Computed values

t-Se
functional: r2SCAN+D3(BJ)
V/N: 26.6 Å3/atom
experiment: volume = 26.10 Å³/atom (diffraction)